{"formula": "Ni3AgN", "sg": "Pm-3m, No. 221", "case": "-3% biaxial strain in the (001) plane", "xc": "r2SCAN meta-GGA", "density of electronic states g(E) within roughly 0.2 eV on either side of the Fermi level [states/eV per atom]": 0.685, "electron spin polarization in an energy window around E_F [%]": -46.93, "largest on-site spin moment [μ_B]": 0.364, "strain-induced change in total energy [meV/atom]": 23.91, "mean in-plane stress (negative in compression) [GPa]": -12.45}
{"formula": "SnHgTeSe", "sg": "Cm, No. 8", "xc": "r2SCAN meta-GGA", "directionally averaged hole effective mass (harmonic mean) [m_e]": 0.613}
{"formula": "CuCdScS3", "sg": "Cm, No. 8", "case": "on the lattice of CuCdGaS3", "xc": "DFT (PBEsol)", "calculated minimum direct energy gap [eV]": 1.449}
{"formula": "YB2C2", "sg": "P4/mbm, No. 127", "case": "on the lattice of LaB2C2", "xc": "DFT-LDA", "calculated E_gap [eV]": 0.00, "experiment": "unstrained YB2C2 (P4/mbm): band gap 0 eV (a metal, no gap)"}
{"formula": "TeSe2", "sg": "C2/m, No. 12", "case": "-1.5% biaxial strain in the (100) plane", "xc": "HSE06+D3(BJ)", "calculated E_gap [eV]": 1.15}
{"formula": "MgHgS2", "sg": "R3m, No. 160", "case": "at 1 GPa", "xc": "r2SCAN meta-GGA", "remark": "without LO-TO splitting", "ω_max(Γ) [1/cm]": 341}
{"formula": "cubic double perovskite strontium aluminum tantalate", "case": "+2.4% uniaxial strain along [001], other dimensions held", "xc": "PET-OMat-S (machine-learned potential)", "remark": "without LO-TO splitting", "ω_max(Γ) [1/cm]": 811}
{"formula": "Ga2BAs3", "sg": "Imm2", "xc": "r2SCAN meta-GGA", "calculated minimum direct energy gap [eV]": 1.128}
{"formula": "YCuSnSe2S", "sg": "Cc, No. 9", "case": "+1.2% biaxial strain in the (100) plane", "xc": "HSE06 hybrid DFT", "calculated E_gap [eV]": 1.98}
{"formula": "Ba2La2InGa3Al4", "sg": "I4mm, No. 107", "xc": "PET-OMat-S (machine-learned potential)", "second-order elastic constant C44 [GPa]": 16.54, "Poisson's ratio (Voigt–Reuss–Hill average)": 0.255, "longitudinal acoustic velocity (polycrystalline average) [km s⁻¹]": 3.265, "polycrystalline transverse sound velocity [km s⁻¹]": 1.872, "Debye temperature (elastic) [K]": 205.1}
{"formula": "SrPtCu", "sg": "P-6m2, No. 187", "xc": "DFT (PBEsol)", "density of electronic states g(E) within roughly 0.2 eV on either side of the Fermi level [states/eV per atom]": 0.387, "mean Fermi velocity ⟨v_F⟩ [10⁵ m/s]": 6.563, "G_VRH [GPa]": 30.21, "isotropic Young's modulus in the Voigt–Reuss–Hill (VRH) scheme [GPa]": 79.78, "second-order elastic constant C11 [GPa]": 145.5, "second-order elastic constant C12 [GPa]": 86.80}
{"formula": "GaAl4As4Sb", "sg": "I-4m2, No. 119", "xc": "r2SCAN meta-GGA", "electron band mass [m_e]": 0.16}
{"formula": "SrPd2In5", "sg": "C2/m, No. 12", "case": "on the lattice of SrCu2In5", "xc": "r2SCAN meta-GGA", "lowest optical phonon frequency at Γ (imaginary shown as negative) [1/cm]": 46.46}
{"formula": "NaBeAs", "sg": "P-6m2, No. 187", "xc": "r2SCAN meta-GGA", "heat of formation [eV/atom]": -0.52}
{"formula": "IrSF", "sg": "P3m1", "xc": "r2SCAN+D3(BJ)", "directionally averaged hole effective mass (harmonic mean) [m_e]": 1.017}
{"formula": "barium hexafluorostannate", "sg": "R-3m, No. 166", "case": "-1% uniaxial strain along [11-20]", "xc": "PBEsol+D3", "strain-induced change in total energy [meV/atom]": 0.382, "axial stress under uniaxial loading (tensile positive) [GPa]": -0.785}
{"formula": "Hf3Mo2Pd", "sg": "P4/mmm, No. 123", "xc": "PET-MAD-S 1.6 (machine-learned potential)", "bulk elastic modulus [GPa]": 142}
{"formula": "magnesium hexafluorogermanate", "sg": "Fm-3m, No. 225", "xc": "PET-MAD-S 1.6 (machine-learned potential)", "G_VRH [GPa]": 47.07, "isotropic Young's modulus in the Voigt–Reuss–Hill (VRH) scheme [GPa]": 119.8, "second-order elastic constant C11 [GPa]": 213.1, "second-order elastic constant C12 [GPa]": 24.76, "second-order elastic constant C44 [GPa]": 28.41, "Poisson's ratio (Voigt–Reuss–Hill average)": 0.272}
{"formula": "LiNbIrTl", "sg": "F-43m, No. 216", "xc": "r2SCAN meta-GGA", "average volume per atom [Å³ per atom]": 16.2}
{"formula": "Y2LuRu2In", "sg": "I4/mmm, No. 139", "xc": "PET-MAD-S 1.6 (machine-learned potential)", "polycrystalline transverse sound velocity [km s⁻¹]": 2.297, "Debye temperature (elastic) [K]": 275.2}
{"formula": "Sr3CaS4", "sg": "Pm-3m, No. 221", "xc": "HSE06 hybrid DFT", "calculated minimum direct energy gap [eV]": 3.412}
{"formula": "AlBP2", "sg": "P3m1, No. 156", "xc": "HSE06 hybrid DFT", "calculated minimum direct energy gap [eV]": 2.107}
{"formula": "ZrTaAlC", "sg": "P63mc", "xc": "DFT (PBEsol)", "second-order elastic constant C33 [GPa]": 275.1, "second-order elastic constant C44 [GPa]": 128.4, "Poisson's ratio (Voigt–Reuss–Hill average)": 0.220, "longitudinal acoustic velocity (polycrystalline average) [km s⁻¹]": 6.191, "polycrystalline transverse sound velocity [km s⁻¹]": 3.710, "Debye temperature (elastic) [K]": 491.5}
{"formula": "Y5Mg", "sg": "P-6m2, No. 187", "xc": "r2SCAN+SOC", "density of electronic states g(E) within roughly 0.2 eV on either side of the Fermi level [states/eV per atom]": 1.741}
{"formula": "HfZr2Cu", "sg": "P4/mmm, No. 123", "case": "+1.6% biaxial strain in the (001) plane, other dimensions held", "xc": "DFT (PBEsol)", "density of electronic states g(E) within roughly 0.2 eV on either side of the Fermi level [states/eV per atom]": 0.875, "mean Fermi velocity ⟨v_F⟩ [10⁵ m/s]": 2.848, "strain-induced change in total energy [meV/atom]": 7.540, "mean in-plane stress (negative in compression) [GPa]": 3.817}
{"formula": "Sr6ZrO8", "sg": "Fm-3m", "case": "+4.5% uniaxial strain along [111]", "xc": "HSE06 hybrid DFT", "calculated E_gap [eV]": 5.07}
{"formula": "KNa2POS3", "sg": "Cm, No. 8", "case": "at 1.5 GPa", "xc": "r2SCAN meta-GGA", "ε_s": 6.7}
{"formula": "CsScS2", "sg": "R-3m", "xc": "TASK", "calculated minimum direct energy gap [eV]": 3.388}
{"formula": "PtAlO4", "sg": "Cmmm, No. 65", "xc": "DFT (PBEsol)", "lowest optical phonon frequency at Γ (imaginary shown as negative) [1/cm]": 148.3, "EPC constant λ": 0.114, "average distance an electron travels between collisions at 300 K [nm]": 16.73}
{"formula": "SiIn", "sg": "Amm2, No. 38", "xc": "DFT (PBEsol)", "heat of formation [eV/atom]": 0.28}
{"formula": "MgPtPdSi", "sg": "F-43m", "xc": "r2SCAN+SOC", "heat of formation [eV/atom]": -0.62}
{"formula": "B4NP2As", "sg": "R3m, No. 160", "xc": "DFT (PBEsol)", "heat of formation [eV/atom]": -0.16}